Simulation summary

At the DFT-r2SCAN level, Mg3ZrTi2Pd6 (space group Immm) shows a mean atomic volume of 16.2 A^3/atom.

At the SevenNet-0 (machine-learned potential) level, ZrAg5Ga (space group #123) shows a mean atomic volume of 19.4 A^3/atom.

At the DFT-r2SCAN level, Ga3PSb2 (space group #156) shows a mean atomic volume of 25.9 A^3/atom.

Experimentally, unstrained AgInTe2 (I-42d) has a volume of 33.02 Å³/atom (diffraction). According to vdW-DF2, AgInTe2 (space group I-42m) (-1% biaxial strain in the (110) plane) has a mean atomic volume of 39.2 A^3/atom.